First-principles data

When Li6CeU2N6 in P-3 is calculated with r2SCAN, the volume is 12.0 Å³ per atom.
We ran r2SCAN on Hf1 Pd3 Sc1 in C2/m, monoclinic and found that its volume is 17.2 Å³ per atom.
We ran r2SCAN on Ag1 La1 Mg2 in Cmcm, orthorhombic and found that its volume is 25.3 Å³ per atom.
We ran r2SCAN on Ag3Ga3Sn in P63/mmc and found that its volume is 19.7 Å³ per atom.
We ran r2SCAN+U+rVV10 on Br6 Cu1 Np1 in C2, monoclinic and found that its volume is 31.9 Å³ per atom.
When Cu1 Rh4 Ti3 in R-3m, rhombohedral is calculated with r2SCAN, the volume is 14.2 Å³ per atom.
When K2Li14Pb3O14 in Immm is calculated with r2SCAN, the volume is 11.2 Å³ per atom.
When Cs3 Nd1 Se6 Tm2 in C2/m, monoclinic is calculated with r2SCAN+rVV10, the volume is 32.0 Å³ per atom.
When Co1 Fr3 H6 in Fm-3m, cubic is calculated with r2SCAN, the volume is 19.0 Å³ per atom.
We ran r2SCAN+rVV10 on Cr1 Cu2 S4 in P-42m, tetragonal and found that its volume is 19.9 Å³ per atom.
As measured, LaFeAsO (P4/nmm) has a volume of 17.79 Å³/atom (diffraction). We ran r2SCAN on tetragonal LaFeAsO and found that its volume is 18.3 Å³ per atom.
When Ba2InGaN in P21/m is calculated with r2SCAN+rVV10, the volume is 29.4 Å³ per atom.